Computed values

We ran PBEsol+SOC on americium dioxide (AmO₂) (space group Fm-3m) (+0.75% (001) biaxial strain) and found that its maximum local spin moment is 4.855 μB and its maximum absolute site-resolved orbital moment m_orb is 1.635 μB.

We ran PBEsol on Ac₂SeTeCl₂ (space group P-3m1) and found that its me* is 0.31 mₑ.

We ran PET-OMat-S (machine-learned potential) on Pd₅Bi (space group Cmme) ([100] axis strained uniaxially by +0.75%) and found that its cell volume per atom is 16.9 Å^3/atom.

We ran r2SCAN on Hf₂Ti₂IrCu (space group P4/mmm) and found that its formation enthalpy is -0.43 eV atom⁻¹.

We ran r2SCAN+rVV10 on Mn₂Co₄AlGe (space group P4/mmm) ([001] axis strained uniaxially by +3%) and found that its calculated band gap Eg is 0.00 eV.

We ran MN12-SX on KTlAu2I4 (space group I222) (-3.6% biaxial strain in the (010) plane) and found that its calculated minimum direct band gap is 3.387 eV.

When Pb₂NbIrO₆ (space group P4/mmm) (P4/mmm-type order, 33% pairs of dissimilar atoms) is calculated with HLE17, the DOS within ~0.4 eV of EF is 0.233 states/eV per atom.

When carbon dioxide-III is calculated with rVV10, the me* is 0.71 mₑ.

We ran r2SCAN on HfPdAu (space group I4mm) and found that its bulk modulus B0 is 176 GPa.

When Sn2NbSe3Te3 (space group P3m1) is calculated with HSE06, the DOS within ~0.2 eV of EF is 0.347 states/eV per atom.

We ran HLE17 on Co₅Ag₃ (space group P3m1) (spin-polarized, FM) and found that its DOS within ~0.2 eV of EF is 0.687 states/eV per atom, its spin polarization near the Fermi level is -68.88 % and its maximum local spin moment is 1.801 μB.

When AlB₂N₂Sb (space group P3m1) (keeping the AlB₂N₂As lattice) is calculated with OFR2, the DOS within ~0.2 eV of EF is 0.147 states/eV per atom.

When B2 TiIr is calculated with PBEsol, the cell volume per atom is 14.7 Å^3/atom. In the lab, TiIr (P4/mmm) shows a volume of 15.21 Å³/atom (diffraction).

When Ru₆Al₄CuNi (space group P3m1) is calculated with HISS, the DOS within ~0.4 eV of EF is 0.485 states/eV per atom.

We ran LAK on h-zirconium ruthenium phosphide (-0.5% (11-20) biaxial strain) (remark: doubtful: the average over energy may be far from the value at the Fermi level itself, and can even change the other way) and found that its DOS within ~0.2 eV of EF is 0.591 states/eV per atom.

We ran LDA on TiCrIrZn (space group F-43m) (spins parallel) and found that its net magnetic moment μ is 0.71 μB/atom.